DFT results

We ran r²SCAN on a two-dimensional (2D) nanosheet of WMoTe₄ (+1.6% biaxial strain in its plane) (remark: doubtful: the k-points may have missed a band edge, or a crossing of bands) and found that its CBM depth below vacuum is 4.05 eV.
We ran GGA-PBEsol on tetragonal PbTiO₂Te [P4/mmm, tetragonal] and found that its cell volume per atom is 18.1 Å^3/atom.
We ran GGA-PBEsol on tetragonal Co₇PtPd₆ [P4/mmm, tetragonal] (at 12 GPa) and found that its cell volume per atom is 12.1 Å^3/atom.
We ran PBE+D3(BJ) on rhombohedral BiSbSe₂Te [R3m, rhombohedral] (-1% uniaxial strain along [1-100]) and found that its lattice parameter c is 28.93 Å, its density is 7.130 g/cc, its average distance from each atom to its closest neighbor is 2.932 Å, its shortest center-to-vertex distance in the Sb coordination polyhedron is 2.821 Å, its distance from Sb to its farthest first-shell neighbor is 2.977 Å and its mean strain normal to the load axis is 0.330 %. In the lab, unstrained BiSbSe2Te (R3m) shows a = 4.16, c = 29.41 Å (powder XRD of crushed crystals).
When hexagonal WMoS₂Se₂ [P6̄m2, hexagonal] (+2.4% biaxial strain in the (0001) plane) is calculated with GFN1-xTB (tight binding) (remark: doubtful: it relaxed to a cell whose proportions differ from the given one's by over 8%), the lowest Γ-point phonon frequency excluding acoustic modes (imaginary reported as negative) is 22.31 cm-1.
We ran PET-OMAD-S+D3(BJ) (machine-learned potential) on CaMgNH [I41md] and found that its single-crystal elastic constant C44 is 48.70 GPa, its Poisson's ratio (Voigt–Reuss–Hill average) is 0.182, its polycrystalline P-wave velocity is 7.449 km/s, its polycrystalline transverse sound velocity is 4.643 km/s and its elastic-constant Debye temperature TD is 655.1 K.
We ran r²SCAN on K2Li2AsBr [R3m] (remark: doubtful: it includes the strain energy of another functional's geometry) and found that its heat of formation is -0.89 eV per atom.
We ran PET-MAD-S 1.6 (machine-learned potential) on RuGe2 [Cmce] (-2% biaxial strain in the (001) plane) and found that its E_strained − E_unstrained is 6.577 meV/atom and its half-trace of the in-plane stress tensor (compression negative) is -3.342 GPa.
We ran rSCAN on CdZn3S2Te2 [Cmm2] (-2% biaxial strain in the (010) plane) and found that its calculated band gap is 1.04 eV.
When wurtzite InP [P63mc] is calculated with AM05, the cell volume per atom is 25.9 Å^3/atom. In experiments on InP (F-43m), the volume is 25.03 Å³/atom (diffraction).
When tetragonal Ti₂PdZn [P4/mmm, tetragonal] is calculated with PET-OMAD-S (machine-learned potential) (remark: doubtful: it relaxed to a cell whose proportions differ from the given one's by over 8%; without LO-TO splitting), the maximum zone-center phonon frequency (no LO-TO splitting) is 265 cm-1.
When spinel Hf₃N₄ is calculated with SCAN, the cell volume per atom is 12.9 Å^3/atom. In the lab, Hf3N4 (I-43d) shows a volume of 10.75 Å³/atom (diffraction).
When W3MoO12 [P4/mmm] (-3% uniaxial strain along [001], other dimensions held) is calculated with GGA-PBEsol, the E_strained − E_unstrained is 27.74 meV/atom and the uniaxial stress (+ tensile, − compressive) is -22.16 GPa.
When low cristobalite (SiO₂) (at 1.5 GPa) is calculated with non-SCC DFTB (tight binding), the lowest Γ-point phonon frequency excluding acoustic modes (imaginary reported as negative) is 55.81 cm-1.
We ran revTPSS on monoclinic Cd₃SiGe₂N₆ [C2/m, monoclinic] and found that its calculated band gap is 0.55 eV.
When monoclinic CsLuC₂O₆ [C2/c, monoclinic] is calculated with GGA-PBEsol, the polycrystalline shear modulus in the Voigt-Reuss-Hill approximation is 23.47 GPa, the Hill-averaged Young's modulus is 58.48 GPa, the Poisson's ratio (Voigt–Reuss–Hill average) is 0.246, the polycrystalline P-wave velocity is 3.845 km/s and the polycrystalline transverse sound velocity is 2.232 km/s.